## Li2LuAlO4 (space group I-42m)
PET-OMAD-S (machine-learned potential) results
remark: doubtful: it relaxed to a cell whose proportions differ from the given one's by over 8%; without LO-TO splitting
highest zone-center phonon frequency: 696 cm⁻¹

## Ba2ZrS2Se2 (space group I4/mmm)
DFT (PBEsol) results
remark: without LO-TO splitting
highest zone-center phonon frequency: 359 cm⁻¹

## Zn₅S₂SeTe₂ (space group #160), +0.5% axial strain in the [11̄00] direction
hybrid DFT (HSE06) results
remark: without LO-TO splitting
highest zone-center phonon frequency: 325 cm⁻¹

## CaScCu2Pb2 (space group P-3m1), +0.5% biaxial strain in the (0001) plane
DFT (r2SCAN) results
remark: without LO-TO splitting
highest zone-center phonon frequency: 204 cm⁻¹

## cadmium aluminum selenide (space group #66)
DFT (PBEsol) results
remark: without LO-TO splitting
highest zone-center phonon frequency: 412 cm⁻¹

## Sr₂HgO₃ (space group #166)
DFT (PBEsol) results
remark: without LO-TO splitting
highest zone-center phonon frequency: 668 cm⁻¹

## AgAlSiTe4 (space group I-4)
DFT (r2SCAN) results
remark: without LO-TO splitting
highest zone-center phonon frequency: 357 cm⁻¹

## Si₅C₃ (space group #160), +1% axial strain in the [0001] direction
DFT (PBEsol) results
remark: without LO-TO splitting
highest zone-center phonon frequency: 856 cm⁻¹

## LaLuCu₂O₂Te₂ (space group #99)
DFT (PBEsol) results
remark: without LO-TO splitting
highest zone-center phonon frequency: 453 cm⁻¹

## LiCaCoH₆ (space group #216), biaxial ε∥ = -1%, (110) plane
DFT (PBEsol) results
remark: without LO-TO splitting
highest zone-center phonon frequency: 1892 cm⁻¹

## InAlSb2 (space group Pmmn)
DFT (r2SCAN) results
remark: without LO-TO splitting
highest zone-center phonon frequency: 230 cm⁻¹

## BaAlBO₃F₂ (space group #176)
DFT (PBEsol) results
remark: without LO-TO splitting
highest zone-center phonon frequency: 1275 cm⁻¹

## Hf₂WIn (space group #123)
vdW-DF3-opt2 results
remark: without LO-TO splitting
highest zone-center phonon frequency: 170 cm⁻¹

## Ba₂Ca₂SiGeO₈ (space group #6)
DFT (r2SCAN) results
remark: without LO-TO splitting
highest zone-center phonon frequency: 923 cm⁻¹

## AtBr₃ (space group #36), with the lattice vectors of AtCl₃
PET-MAD-S 1.6+D3(BJ) (machine-learned potential) results
remark: without LO-TO splitting
highest zone-center phonon frequency: 216 cm⁻¹

## Cs2NaSbSe4 (space group I-42m)
MACE-MPA-0+D3(BJ) (machine-learned potential) results
remark: without LO-TO splitting
highest zone-center phonon frequency: 230 cm⁻¹

## VPbO₂ (space group #166), +2% strain along the [112̄0] axis, no transverse cell relaxation
SevenNet-l3i5 (machine-learned potential) results
remark: without LO-TO splitting
highest zone-center phonon frequency: 471 cm⁻¹

## MgZr₃ (space group #139)
DFT-LDA results
remark: without LO-TO splitting
highest zone-center phonon frequency: 275 cm⁻¹

## Rb3LaCl6 (space group R-3)
SevenNet-0 (machine-learned potential) results
remark: without LO-TO splitting
highest zone-center phonon frequency: 232 cm⁻¹

## Ga₃BN₂P₂ (space group #115)
rev-vdW-DF2 results
remark: without LO-TO splitting
highest zone-center phonon frequency: 695 cm⁻¹

## Ta₂Li (space group #11), with the lattice vectors of Ta₂Cu
hybrid DFT (HSE06) results
remark: without LO-TO splitting
highest zone-center phonon frequency: 496 cm⁻¹

## gamma-dinickel orthosilicate, +3% equibiaxial strain in (111), other strain components zero
hybrid DFT (HSE06) results
remark: without LO-TO splitting
highest zone-center phonon frequency: 794 cm⁻¹
expt.: unstrained Ni2SiO4 (Fd-3m): highest zone-centre phonon 848 cm⁻¹ (Raman)

## monoclinic Cu₂SiS₃, +3.6% strain along the [001] axis, no transverse cell relaxation
DFT (r2SCAN) results
remark: without LO-TO splitting
highest zone-center phonon frequency: 539 cm⁻¹

## CdTiSeO6 (space group P312)
LDA+U results
remark: without LO-TO splitting
highest zone-center phonon frequency: 694 cm⁻¹